Computed values

[r2SCAN+rVV10] RbGdSe2 (R-3m): shear modulus = 24.9 GPa, Young's modulus = 61.9 GPa, Poisson ratio = 0.24, density = 5.41 g/cm³, hydrostatic bulk modulus = 40.4 GPa, universal anisotropy index = 0.72
[r2SCAN] CrPd4 (I4/m): shear modulus = 60.2 GPa, Young's modulus = 162 GPa, Poisson ratio = 0.34, density = 10.8 g/cm³, hydrostatic bulk modulus = 171 GPa, universal anisotropy index = 0.95
[r2SCAN] Sr2CaPt2 (P4/mbm): shear modulus = 26.4 GPa, Young's modulus = 67.4 GPa, Poisson ratio = 0.28, density = 7.34 g/cm³, hydrostatic bulk modulus = 50.7 GPa, universal anisotropy index = 0.23
[r2SCAN] ordered NiGe0.5Si0.5 (P21/m): shear modulus = 79.0 GPa, Young's modulus = 204 GPa, Poisson ratio = 0.29, density = 7.18 g/cm³, hydrostatic bulk modulus = 161 GPa, universal anisotropy index = 1.6
[r2SCAN] YAsO3 (R3m): shear modulus = 21.8 GPa, Young's modulus = 59.5 GPa, Poisson ratio = 0.37, density = 4.05 g/cm³, hydrostatic bulk modulus = 61.8 GPa, universal anisotropy index = 1.5
[r2SCAN+rVV10] Cu3SbTe4 (I-42m): shear modulus = 21.0 GPa, Young's modulus = 56.1 GPa, Poisson ratio = 0.34, density = 6.23 g/cm³, hydrostatic bulk modulus = 57.1 GPa, universal anisotropy index = 0.60
[r2SCAN] LaRhGa6 (P4/mmm): shear modulus = 40.2 GPa, Young's modulus = 106 GPa, Poisson ratio = 0.31, density = 7.32 g/cm³, hydrostatic bulk modulus = 93.5 GPa, universal anisotropy index = 0.07
[r2SCAN] Sc2CoPtC (P4/mmm): shear modulus = 74.0 GPa, Young's modulus = 190 GPa, Poisson ratio = 0.29, density = 7.97 g/cm³, hydrostatic bulk modulus = 147 GPa, universal anisotropy index = 0.51
[r2SCAN] Y2IrCuC (P4/mmm): shear modulus = 64.1 GPa, Young's modulus = 164 GPa, Poisson ratio = 0.28, density = 7.89 g/cm³, hydrostatic bulk modulus = 116 GPa, universal anisotropy index = 2.2
[r2SCAN+rVV10] CsLa2CuSe4 (Cmcm): shear modulus = 23.1 GPa, Young's modulus = 59.2 GPa, Poisson ratio = 0.28, density = 5.48 g/cm³, hydrostatic bulk modulus = 45.6 GPa, universal anisotropy index = 0.41
[r2SCAN] Ta7Nb2 (P-3m1): shear modulus = 61.8 GPa, Young's modulus = 168 GPa, Poisson ratio = 0.36, density = 14.9 g/cm³, hydrostatic bulk modulus = 197 GPa, universal anisotropy index = 0.01
[r2SCAN+U] monoclinic Na3Fe2(PO4)3 (C2/c): shear modulus = 55.8 GPa, Young's modulus = 143 GPa, Poisson ratio = 0.28, density = 3.25 g/cm³, hydrostatic bulk modulus = 104 GPa, universal anisotropy index = 0.22
[r2SCAN+rVV10] C12H13O9Rb (P-1): shear modulus = 13.4 GPa, Young's modulus = 33.8 GPa, Poisson ratio = 0.27, density = 2.02 g/cm³, hydrostatic bulk modulus = 20.6 GPa, universal anisotropy index = 2.1
[r2SCAN] Fe3Co4 (R3m): shear modulus = 104 GPa, Young's modulus = 265 GPa, Poisson ratio = 0.28, density = 8.45 g/cm³, hydrostatic bulk modulus = 197 GPa, universal anisotropy index = 0.88
[r2SCAN] Mn2Pd8Al (C2/m): shear modulus = 53.1 GPa, Young's modulus = 144 GPa, Poisson ratio = 0.35, density = 10.1 g/cm³, hydrostatic bulk modulus = 164 GPa, universal anisotropy index = 1.5
[r2SCAN] Sr2Pt5Cu5 (Pmmm): shear modulus = 63.0 GPa, Young's modulus = 164 GPa, Poisson ratio = 0.30, density = 11.9 g/cm³, hydrostatic bulk modulus = 138 GPa, universal anisotropy index = 0.05
[r2SCAN] Ba2AgZn4Si3 (P-4m2): shear modulus = 29.5 GPa, Young's modulus = 76.7 GPa, Poisson ratio = 0.30, density = 5.76 g/cm³, hydrostatic bulk modulus = 63.8 GPa, universal anisotropy index = 0.21
[r2SCAN] ordered Ta0.5Nb0.5Mo (P4/mmm): shear modulus = 79.7 GPa, Young's modulus = 215 GPa, Poisson ratio = 0.35, density = 11.6 g/cm³, hydrostatic bulk modulus = 235 GPa, universal anisotropy index = 0.68
[r2SCAN] Ca2NiRuSn4 (Amm2): shear modulus = 41.1 GPa, Young's modulus = 104 GPa, Poisson ratio = 0.26, density = 6.80 g/cm³, hydrostatic bulk modulus = 70.5 GPa, universal anisotropy index = 0.70
[r2SCAN] Hf3Cu4 (I4/mmm): shear modulus = 59.9 GPa, Young's modulus = 157 GPa, Poisson ratio = 0.31, density = 11.8 g/cm³, hydrostatic bulk modulus = 140 GPa, universal anisotropy index = 0.43
[r2SCAN+U] AgFe(SeO3)2 (Pna21): shear modulus = 23.9 GPa, Young's modulus = 62.7 GPa, Poisson ratio = 0.31, density = 4.91 g/cm³, hydrostatic bulk modulus = 52.9 GPa, universal anisotropy index = 1.2
[r2SCAN] Sr3CrN4 (Pbca): shear modulus = 36.1 GPa, Young's modulus = 92.8 GPa, Poisson ratio = 0.29, density = 4.51 g/cm³, hydrostatic bulk modulus = 70.8 GPa, universal anisotropy index = 0.60
[r2SCAN] Li2Tl (Cmcm): shear modulus = 18.5 GPa, Young's modulus = 45.5 GPa, Poisson ratio = 0.23, density = 6.38 g/cm³, hydrostatic bulk modulus = 28.2 GPa, universal anisotropy index = 4.0
[r2SCAN] Ba5Nb5O14 (P2/m): shear modulus = 89.9 GPa, Young's modulus = 227 GPa, Poisson ratio = 0.26, density = 6.63 g/cm³, hydrostatic bulk modulus = 155 GPa, universal anisotropy index = 0.25
[r2SCAN] CrMn5Co2 (I4/mmm): shear modulus = 79.0 GPa, Young's modulus = 191 GPa, Poisson ratio = 0.21, density = 7.21 g/cm³, hydrostatic bulk modulus = 109 GPa, universal anisotropy index = 1.6
[r2SCAN+rVV10] NaAg3ZrTe4 (P-43m): shear modulus = 5.4 GPa, Young's modulus = 15.4 GPa, Poisson ratio = 0.42, density = 5.48 g/cm³, hydrostatic bulk modulus = 32.0 GPa, universal anisotropy index = 2.2
[r2SCAN] Rh2O3(III)-type indium(III) oxide: shear modulus = 71.8 GPa, Young's modulus = 190 GPa, Poisson ratio = 0.32, density = 7.36 g/cm³, hydrostatic bulk modulus = 176 GPa, universal anisotropy index = 0.08; vs observed: bulk modulus = 189 GPa (powder, synchrotron XRD in a diamond anvil cell); In2O3 (cubic, Ia-3): density = 7040 kg/m³; In2O3 (phase not stated): Young's modulus = 160.03 GPa (film, 298 K, crystallised by plasma bombardment at -800 V bias, on glass, 30 nm indentation depth, nanoindentation)
[r2SCAN+rVV10] Rb3BP2 (C2/c): shear modulus = 9.0 GPa, Young's modulus = 23.4 GPa, Poisson ratio = 0.30, density = 2.87 g/cm³, hydrostatic bulk modulus = 19.9 GPa, universal anisotropy index = 0.87
[r2SCAN] La2Rh4ZnGa3 (P-4m2): shear modulus = 30.5 GPa, Young's modulus = 84.6 GPa, Poisson ratio = 0.39, density = 8.54 g/cm³, hydrostatic bulk modulus = 124 GPa, universal anisotropy index = 0.31
[r2SCAN] Ba2Ag4Ga3Sn (P-4m2): shear modulus = 17.0 GPa, Young's modulus = 46.3 GPa, Poisson ratio = 0.36, density = 7.07 g/cm³, hydrostatic bulk modulus = 54.7 GPa, universal anisotropy index = 1.3
[r2SCAN] SrIr3Sn2 (P6/mmm): shear modulus = 78.2 GPa, Young's modulus = 199 GPa, Poisson ratio = 0.27, density = 12.3 g/cm³, hydrostatic bulk modulus = 140 GPa, universal anisotropy index = 0.17
[r2SCAN] CuAlSiSe4 (I-4): shear modulus = 26.6 GPa, Young's modulus = 67.0 GPa, Poisson ratio = 0.26, density = 4.43 g/cm³, hydrostatic bulk modulus = 45.2 GPa, universal anisotropy index = 1.1; vs observed: CuAlSiSe4 (tetragonal): density = 4.23 g/cm³